First-principles data

1. HfTiN2 (Pmmn): DFT-PBE a-axis length 3.062 angstrom, lattice constant b 5.303 angstrom, unit cell dimension c 5.266 angstrom, ρ 9.878 g/cm^3, average nearest-neighbor distance 2.184 angstrom, smallest first-neighbour distance of hafnium 2.227 angstrom
2. SnReS2Se2 (P3m1), -1% biaxial strain in the (0001) plane: r2SCAN+D3(BJ) a-axis length 3.454 angstrom, unit cell dimension c 24.58 angstrom, ρ 6.891 g/cm^3, average nearest-neighbor distance 2.540 angstrom, smallest first-neighbour distance of sulfur 2.416 angstrom, maximum first-shell S–neighbour separation r_max 2.562 angstrom
3. HfTi3O8 (Cm), (001)-plane biaxial strain: +3.6%: DFT-PBEsol a-axis length 12.94 angstrom, lattice constant b 3.973 angstrom, unit cell dimension c 8.799 angstrom, ρ 4.802 g/cm^3, average nearest-neighbor distance 1.877 angstrom, smallest first-neighbour distance of oxygen 1.744 angstrom
4. HfTi3N4 (P4/mmm), -0.5% biaxial strain in the (001) plane: DFT-PBE a-axis length 3.060 angstrom, unit cell dimension c 8.676 angstrom, ρ 7.729 g/cm^3, average nearest-neighbor distance 2.106 angstrom, smallest first-neighbour distance of hafnium 2.164 angstrom, maximum first-shell Hf–neighbour separation r_max 2.212 angstrom
5. Sn3SiGe4 (Cm), (001)-plane biaxial strain: +0.5%: DFT-PBE a-axis length 15.84 angstrom, lattice constant b 4.315 angstrom, unit cell dimension c 7.399 angstrom, ρ 4.997 g/cm^3, average nearest-neighbor distance 2.549 angstrom, smallest first-neighbour distance of tin 2.613 angstrom
6. Ta4Nb2N3 (Cm): DFT-r2SCAN a-axis length 5.306 angstrom, lattice constant b 9.164 angstrom, unit cell dimension c 4.951 angstrom, ρ 13.13 g/cm^3, average nearest-neighbor distance 2.150 angstrom, lattice parameter β (conventional cell) 90.05 deg
7. zabuyelite (Li2CO3) (C2/c), +0.8% biaxial strain in the (001) plane: DFT-PBEsol a-axis length 8.420 angstrom, lattice constant b 5.030 angstrom, unit cell dimension c 6.115 angstrom, ρ 2.103 g/cm^3, average nearest-neighbor distance 1.496 angstrom, smallest first-neighbour distance of oxygen 1.282 angstrom [experiment: Li2CO3 (C2/c): a = 8.361, b = 4.977, c = 6.196 Å (298 K, neutron powder diffraction, on the paper's own axes); unstrained Li2CO3 (C2/c): density 2.11 g/cm³ (273 K)]
8. Li4Sr (P63/mmc), +2.4% uniaxial strain along [0001]: DFT-PBE a-axis length 10.48 angstrom, unit cell dimension c 8.716 angstrom, ρ 1.385 g/cm^3, average nearest-neighbor distance 3.080 angstrom, smallest first-neighbour distance of strontium 3.657 angstrom, maximum first-shell Sr–neighbour separation r_max 4.482 angstrom
9. BiSb (P2_1/m): DFT-PBE a-axis length 4.757 angstrom, lattice constant b 4.472 angstrom, unit cell dimension c 6.524 angstrom, ρ 7.941 g/cm^3, average nearest-neighbor distance 2.991 angstrom, lattice parameter β (conventional cell) 94.72 deg [experiment: BiSb (R-3m): density 8.392 g/cm³ (284.15 K, specific gravity of Bi-Sb alloy)]
10. NiCu7 (C2/m), (001)-plane biaxial strain: +2.4%: DFT-PBEsol a-axis length 8.921 angstrom, lattice constant b 5.164 angstrom, unit cell dimension c 4.292 angstrom, ρ 8.999 g/cm^3, average nearest-neighbor distance 2.499 angstrom, smallest first-neighbour distance of copper 2.498 angstrom
11. Rb3Mn8O17 (Cm): PBE+U a-axis length 15.76 angstrom, lattice constant b 3.968 angstrom, unit cell dimension c 11.72 angstrom, lattice parameter β (conventional cell) 96.50 deg
12. WMo7N8 (P3m1), (0001)-plane biaxial strain: -4.5%: DFT-PBE a-axis length 5.486 angstrom, unit cell dimension c 5.848 angstrom, ρ 10.54 g/cm^3, average nearest-neighbor distance 2.152 angstrom, smallest first-neighbour distance of nitrogen 2.149 angstrom, maximum first-shell N–neighbour separation r_max 2.159 angstrom
13. Ca3Ga (Fm-3m): DFT-r2SCAN a-axis length 7.856 angstrom, ρ 2.602 g/cm^3, average nearest-neighbor distance 3.402 angstrom
14. Nb2Mo5 (Fmmm), +1% uniaxial strain along [100]: DFT-PBEsol a-axis length 3.195 angstrom, lattice constant b 4.489 angstrom, unit cell dimension c 31.14 angstrom, ρ 9.896 g/cm^3, average nearest-neighbor distance 2.707 angstrom, smallest first-neighbour distance of molybdenum 2.682 angstrom
15. orthorhombic ZnSiN2 (Pna21), +0.5% biaxial strain in the (001) plane: DFT-r2SCAN a-axis length 5.263 angstrom, lattice constant b 6.289 angstrom, unit cell dimension c 5.014 angstrom, ρ 4.862 g/cm^3, average nearest-neighbor distance 1.817 angstrom, smallest first-neighbour distance of silicon 1.738 angstrom [experiment: ZnSiN2 (Pna21): a = 5.246, b = 6.28, c = 5.022 Å (powder XRD, on the paper's own axes)]
16. H2SeO4 (P2_12_12_1), uniaxially strained by +1% along [010]: r2SCAN+D3(BJ) a-axis length 4.565 angstrom, lattice constant b 8.152 angstrom, unit cell dimension c 8.201 angstrom, ρ 3.155 g/cm^3, average nearest-neighbor distance 1.261 angstrom, smallest first-neighbour distance of oxygen 1.010 angstrom [experiment: H2SeO4 (P212121): a = 4.623, b = 8.181, c = 8.542 Å (diffraction, on the paper's own axes); unstrained H2SeO4 (P212121): density 2.9508 g/cm³ (288 K)]
17. RuNiAl2 (P4/mmm), (001)-plane biaxial strain: -1%: DFT-PBEsol a-axis length 2.942 angstrom, unit cell dimension c 5.721 angstrom, ρ 7.169 g/cm^3, average nearest-neighbor distance 2.522 angstrom, smallest first-neighbour distance of ruthenium 2.530 angstrom, maximum first-shell Ru–neighbour separation r_max 2.942 angstrom
18. AlTaO4 (I4_1md): DFT-PBE a-axis length 6.534 angstrom, unit cell dimension c 5.960 angstrom, ρ 7.098 g/cm^3, average nearest-neighbor distance 1.919 angstrom, smallest first-neighbour distance of oxygen 1.901 angstrom, maximum first-shell O–neighbour separation r_max 2.059 angstrom [experiment: AlTaO4 (alumotantite, Pbcn): density 7.47 g/cm³]
19. La2CoAlO6 (P4/mmm), at 4 GPa: DFT-PBE a-axis length 5.356 angstrom, unit cell dimension c 3.793 angstrom, ρ 7.017 g/cm^3, average nearest-neighbor distance 2.048 angstrom, ⟨d⟩ from the Co site to its 6 NNs 1.899 angstrom
20. Sn3Ge6Si (R3m), (0001)-plane biaxial strain: -0.5%: DFT-PBEsol a-axis length 4.167 angstrom, unit cell dimension c 51.38 angstrom, ρ 5.286 g/cm^3, average nearest-neighbor distance 2.510 angstrom, smallest first-neighbour distance of silicon 2.402 angstrom, maximum first-shell Si–neighbour separation r_max 2.569 angstrom
21. Ba6Gd2Al4O15 (C2): PBE+U a-axis length 18.52 angstrom, lattice constant b 5.989 angstrom, unit cell dimension c 7.952 angstrom, lattice parameter β (conventional cell) 91.40 deg
22. SrErMn4O7 (Cmc21): PBE+U a-axis length 6.326 angstrom, lattice constant b 11.45 angstrom, unit cell dimension c 10.69 angstrom
23. Fe3Co2Ni (Cmmm), uniaxially strained by -0.5% along [010]: DFT-PBE a-axis length 3.884 angstrom, lattice constant b 11.64 angstrom, unit cell dimension c 3.042 angstrom, ρ 8.308 g/cm^3, average nearest-neighbor distance 2.456 angstrom, smallest first-neighbour distance of cobalt 2.444 angstrom
24. CoAg2Cu (P-6m2), -0.5% biaxial strain in the (0001) plane: DFT-PBE a-axis length 2.745 angstrom, unit cell dimension c 9.031 angstrom, ρ 9.533 g/cm^3, average nearest-neighbor distance 2.745 angstrom, smallest first-neighbour distance of cobalt 2.745 angstrom, maximum first-shell Co–neighbour separation r_max 2.759 angstrom